Task: estimate the r²SCAN result for WC-type VN [P-6m2, hexagonal] (remark: without LO-TO splitting).
Answer: top optical phonon 604 cm-1

Q: What does PET-OMat-S (machine-learned potential) give for Ge3Si [P-4m2] (remark: without LO-TO splitting)?
A: The top optical phonon is 382 cm-1.

Task: estimate the PBE result for AlInN2 [P3m1, trigonal] (+2% strain applied along the [0001] axis) (remark: without LO-TO splitting).
Answer: top optical phonon 669 cm-1

Task: estimate the MACE-MPA-0 (machine-learned potential) result for rock salt InN ((001) biaxial strain, ε = -0.75%) (remark: without LO-TO splitting).
Answer: top optical phonon 243 cm-1
Measurements on InN (F-43m) find a highest zone-centre phonon of 457 cm⁻¹ (film, Raman scattering).

Task: estimate the PET-OMAD-S (machine-learned potential) result for HfMoCAs [P3m1] (remark: without LO-TO splitting).
Answer: top optical phonon 593 cm-1

Task: estimate the CHGNet 0.3.0 (machine-learned potential) result for Cr4AlCuS8 [F-43m, cubic] ((001) biaxial strain, ε = +1.5%) (remark: without LO-TO splitting).
Answer: top optical phonon 319 cm-1

Task: estimate the PET-OMat-S+D3(BJ) (machine-learned potential) result for TiPbCu2Se4 [I-4, tetragonal] (remark: without LO-TO splitting).
Answer: top optical phonon 313 cm-1

Task: estimate the PBEsol result for hexagonal CdS ((0001) biaxial strain, ε = +1%) (remark: without LO-TO splitting).
Answer: top optical phonon 292 cm-1
When CdS (F-43m) is measured, the highest zone-centre phonon is 246 cm⁻¹ (film, 4.1 nm, 100 K, in situ resonant Raman).

Task: estimate the LDA result for YTaO4 [P2/c] (remark: without LO-TO splitting).
Answer: top optical phonon 815 cm-1
Measurements on it find a highest zone-centre phonon of 818 cm⁻¹ (M' (modified monoclinic), powder, Raman-active modes only, Raman spectroscopy).

Q: What does GFN1-xTB (tight binding) give for In2Ga3N5 [R3m] (remark: without LO-TO splitting)?
A: The top optical phonon is 502 cm-1.

Q: What does PET-MAD-S 1.6 (machine-learned potential) give for V3WP4 [P-3m1, trigonal] (remark: without LO-TO splitting)?
A: The top optical phonon is 455 cm-1.

Task: estimate the PET-MAD-S 1.6 (machine-learned potential) result for Ga2AlN3 [P3m1] (+3% biaxial strain in the (0001) plane, other dimensions held) (remark: without LO-TO splitting).
Answer: top optical phonon 732 cm-1

Q: What does r²SCAN give for an atomically thin sheet of Bi2S3 (remark: without LO-TO splitting)?
A: The top optical phonon is 295 cm-1.

Q: What does MACE-MPA-0 (machine-learned potential) give for Ti3YLa2O9 [P4/mmm, tetragonal] (remark: without LO-TO splitting)?
A: The top optical phonon is 635 cm-1.

Task: estimate the PET-OMat-S (machine-learned potential) result for Mo3C2P [R32, rhombohedral] (remark: without LO-TO splitting).
Answer: top optical phonon 494 cm-1

Task: estimate the MACE-MPA-0+D3(BJ) (machine-learned potential) result for tetragonal SrTiO3 [I4/mcm] (-3% biaxial strain in the (001) plane) (remark: without LO-TO splitting).
Answer: top optical phonon 868 cm-1
In experiments on unstrained SrTiO3 (cubic perovskite, Pm-3m), the highest zone-centre phonon is 546.1 cm⁻¹ (single crystal, 300 K, FTIR reflectivity).